First-principles data

With AM05, we obtain for Cr23C6 (Fm-3m) a calculated electronic band gap of 0.00 eV. Experiment gives it a band gap of 0 eV (metallic, no gap). With G₀W₀@PBE, we obtain for In4Ba5Te4S7 (Imm2) (on the r2SCAN+rVV10 structure) a calculated electronic band gap of 2.24 eV. When it is measured, the band gap is 2.13 eV (optical absorption edge).